Computed values

PBEsol gives SrSi2-type BaSi2 a volume of 24.9 Å³/atom. Measurements on BaSi2 (P-3m1) find a volume of 25.20 Å³/atom (diffraction).

PBEsol gives NaUN4 (R-3m) a density of states within about 0.2 eV of the Fermi level of 0.702 states/eV per atom.